First-principles data

We ran rVV10 on In4Sb2STe8 [C2/m] (remark: doubtful) and found that its N(E) within ~0.4 eV of EF is 0.251 states/eV per atom.
When CuO [P63mc] is calculated with HSE, the theoretical band gap is 0.00 eV.
When AlB3P4 [P-43m] (+1.5% axial strain along [111] at fixed cross-section) is calculated with GW (G0W0@PBEsol), the theoretical band gap is 1.46 eV.
We ran LDA on Mn2BiScO6 [R3] (+3.6% axial strain along [0001] at fixed cross-section) and found that its magnetization M is 0.80 Bohr magnetons per atom.
When Cu2InGaO4 [C2/m] is calculated with PBE0, the theoretical band gap is 2.63 eV.
We ran SCAN on ordered GaP0.4As0.4Sb0.2 [I-4m2] and found that its effective mass of electrons is 0.06 m0.
We ran r²SCAN on NbTaO5 [P2/m] ((001) in-plane biaxial strain of +2.4%, no out-of-plane cell relaxation) and found that its average distance from each atom to its closest neighbor is 1.858 Å, its shortest bond length from O to its first coordination sphere is 1.802 Å and its distance from O to its farthest first-shell neighbor is 1.934 Å.
When a sheet of BiSbSe2Te (+1% uniaxial strain along a shortest lattice vector) is calculated with GGA-PBEsol, the energy difference ΔE with respect to the unstrained lattice is 0.527 meV per atom and the uniaxial membrane stress (negative in compression) is 0.567 N/m.
When HfCuF6 [P-1] (sheared by +3% between the [100] and [010] axes) is calculated with PET-MAD-S 1.6 (machine-learned potential) (remark: doubtful), the energy difference ΔE with respect to the unstrained lattice is 0.942 meV per atom and the σ_shear is 0.763 GPa.
We ran LDA on VTiO4 [Cmmm] (-1.2% equibiaxial strain in (100)) and found that its N(E) within ~0.2 eV of EF is 0.457 states/eV per atom, its degree of spin polarisation around EF is 91.73 % and its maximum site-projected spin moment is 0.980 Bohr magnetons.
When B2O3 [R-3c] is calculated with rev-vdW-DF2 (remark: without LO-TO splitting), the ω_max(Γ) is 1261 cm⁻¹.
When Pd [Fm-3m] is calculated with r²SCAN, the N(E) within ~0.2 eV of EF is 2.062 states/eV per atom, the average electron speed at the Fermi level is 2.885 10⁵ m/s, the shear modulus (VRH average) is 42.02 GPa, the VRH Young's modulus is 117.2 GPa, the elastic constant C11 is 215.3 GPa and the elastic constant C12 is 169.5 GPa. Experiment gives it a shear modulus of 43.6 GPa (fcc, 298 K, annealed), a Young's modulus of 112 GPa (in tension), a C11 of 227.1 GPa (single crystal, 300 K) and a C12 of 176.04 GPa (single crystal, 300 K).
When a two-dimensional structure of ordered W0.5Mo0.5S2 (biaxial in-plane strain ε = +1%) is calculated with MACE-MPA-0+D3(BJ) (machine-learned potential), the lowest zone-center optical phonon frequency (negative if imaginary) is 128.1 cm⁻¹.
We ran r²SCAN on Cu2Si [P63/mmc] (P = 6 GPa) and found that its theoretical band gap is 0.00 eV.
We ran GGA-PBE on CuRu2 [P4/mmm] and found that its N(E) within ~0.2 eV of EF is 1.526 states/eV per atom and its average electron speed at the Fermi level is 3.730 10⁵ m/s.
We ran GW (G0W0@PBE) on CaF2 [Fm-3m] (+1.5% axial strain along [110] at fixed cross-section) and found that its theoretical Eg^dir is 10.71 eV. In the lab, unstrained CaF2 (fluorite, Fm-3m) shows a smallest direct gap of 11.7 eV (single crystal, Γ15-Γ1 interband transition, above exciton peak, reflection spectra).
When PtTe [P42/mmc] is calculated with r²SCAN (remark: without LO-TO splitting), the ω_max(Γ) is 216 cm⁻¹. Experiment gives PtTe (R-3m) a highest zone-centre phonon of 185.1 cm⁻¹ (film, Raman).
When Hf3Si3N8 [P-6] is calculated with r²SCAN, the theoretical band gap is 2.79 eV.
We ran MACE-MPA-0 (machine-learned potential) on SnAuAg2 [Pm] and found that its shear modulus (VRH average) is 15.22 GPa, its VRH Young's modulus is 42.64 GPa, its ν (Hill average) is 0.401, its longitudinal acoustic velocity (polycrystalline average) is 2.856 km/s, its S-wave velocity of the polycrystalline material is 1.161 km/s and its Debye temperature from elastic constants is 145.3 K.
We ran MACE-MPA-0 (machine-learned potential) on ordered SnS0.5Se0.5 [R-3m] and found that its B0 is 51 GPa.
We ran vdW-DF2 on W3NbS7Se [Cm] ([100] axis strained uniaxially by -1%) and found that its N(E) within ~0.4 eV of EF is 0.235 states/eV per atom.
We ran rVV10 on YGe2GaSe5 [P3m1] and found that its average volume per atom is 24.8 Å3/atom.
We ran MACE-MPA-0 (machine-learned potential) on AlFeBi2O6 [C2/m] and found that its average volume per atom is 12.2 Å3/atom.
We ran r2SCAN+rVV10 on SnGaMo3Zr3 [R3] (remark: doubtful: it includes the strain energy of another functional's geometry) and found that its E_f is -0.16 eV atom⁻¹.
We ran vdW-DF-cx on BiPTe [P3m1] and found that its theoretical band gap is 0.00 eV.
When SrSc2TiO6 [Pmc21] is calculated with r²SCAN (remark: doubtful), the effective mass of electrons is 2.64 m0.
We ran HSE on a two-dimensional structure of Sc2SSeTe and found that its theoretical band gap is 1.77 eV.
When HfZnCu2Se4 [I-4] is calculated with MACE-MPA-0 (machine-learned potential) (remark: without LO-TO splitting), the ω_max(Γ) is 223 cm⁻¹.
We ran SevenNet-l3i5 (machine-learned potential) on BiKO3 [R-3c] and found that its average volume per atom is 15.5 Å3/atom.
We ran GGA-PBEsol on Nb3Ta3AsP5 [Cm] ([001] axis strained uniaxially by -2.4%) and found that its distance from Nb to its farthest first-shell neighbor is 2.577 Å and its strain averaged over the two transverse directions is 0.834 %.
When AlAuSe2 [P63/mmc] is calculated with GGA-PBE, the lowest zone-center optical phonon frequency (negative if imaginary) is 19.85 cm⁻¹.
We ran PET-MAD-S 1.6+D3(BJ) (machine-learned potential) on ordered Al0.5Ga0.5As [P1] and found that its average volume per atom is 22.5 Å3/atom.